First-principles data

TaVCo intermetallic (space group Amm2) by r²SCAN → elastic stiffness C44 74.2 GPa, elastic stiffness C55 77.1 GPa, elastic stiffness C66 85.3 GPa
Ba2MgIn2Bi4 (space group C2/m) by r2SCAN+rVV10 → elastic stiffness C11 44.9 GPa, elastic stiffness C12 29.4 GPa, elastic stiffness C13 20.7 GPa, elastic stiffness C22 50.0 GPa, elastic stiffness C23 30.6 GPa, elastic stiffness C33 46.6 GPa
Ca2V2O7(O2) (space group C2/c) by r²SCAN → elastic stiffness C11 61.6 GPa, elastic stiffness C12 43.3 GPa, elastic stiffness C13 27.8 GPa, elastic stiffness C22 101 GPa, elastic stiffness C23 16.8 GPa, elastic stiffness C33 68.9 GPa
RhSn4 intermetallic (space group P3121) by r²SCAN → elastic stiffness C11 128 GPa, elastic stiffness C12 56.7 GPa, elastic stiffness C13 50.8 GPa, elastic stiffness C33 154 GPa, elastic stiffness C44 43.4 GPa, elastic stiffness C14 10.0 GPa
ordered Hf0.5Zr0.5Al (space group Amm2) by r²SCAN → elastic stiffness C44 72.1 GPa, elastic stiffness C55 72.8 GPa, elastic stiffness C66 132 GPa
lead platinum chloride PbPtCl6 (space group R-3m) by r2SCAN+rVV10 → elastic stiffness C11 16.0 GPa, elastic stiffness C12 6.8 GPa, elastic stiffness C13 23.5 GPa, elastic stiffness C33 85.1 GPa, elastic stiffness C44 25.1 GPa, elastic stiffness C14 -10.2 GPa
nickel oxide NiO (space group Fm-3m) by r2SCAN+U → elastic stiffness C11 395 GPa, elastic stiffness C12 122 GPa, elastic stiffness C44 92.1 GPa; vs measured: C11 = 344.6 GPa (bunsenite, single crystal, 298 K), C12 = 125 GPa (298 K, ultrasonic), C44 = 105 GPa
lutetium nickel silicide LuNiSi2 (space group Cmcm) by r²SCAN → elastic stiffness C11 199 GPa, elastic stiffness C12 102 GPa, elastic stiffness C13 75.8 GPa, elastic stiffness C22 211 GPa, elastic stiffness C23 126 GPa, elastic stiffness C33 233 GPa
ZrSe3 (space group P21/m) by r2SCAN+rVV10 → elastic stiffness C44 18.3 GPa, elastic stiffness C55 8.7 GPa, elastic stiffness C66 26.5 GPa, elastic stiffness C15 -0.2 GPa, elastic stiffness C25 0.3 GPa, elastic stiffness C35 1.1 GPa
ScMg8Au6 intermetallic (space group R-3) by r²SCAN → elastic stiffness C11 112 GPa, elastic stiffness C12 61.9 GPa, elastic stiffness C13 51.9 GPa, elastic stiffness C33 126 GPa, elastic stiffness C44 36.7 GPa, elastic stiffness C14 0.1 GPa
CrTa2Te6 (space group P-1) by r2SCAN+rVV10 → elastic stiffness C44 23.8 GPa, elastic stiffness C55 21.7 GPa, elastic stiffness C66 19.3 GPa, elastic stiffness C14 5.0 GPa, elastic stiffness C15 -5.9 GPa, elastic stiffness C16 -2.7 GPa
La2Mg4PtAg intermetallic (space group Amm2) by r²SCAN → elastic stiffness C44 25.1 GPa, elastic stiffness C55 28.8 GPa, elastic stiffness C66 47.5 GPa